DFT results

Crystal, Space group, Method, Result, experiment
HgCd(SCN)4, No. 82, DD-r2SCANH with spin-orbit coupling, calculated band gap 4.79 eV, band gap 3.27 eV
Na2HgPb, Cmcm, r²SCAN, net magnetic moment 0.00 μB/atom, -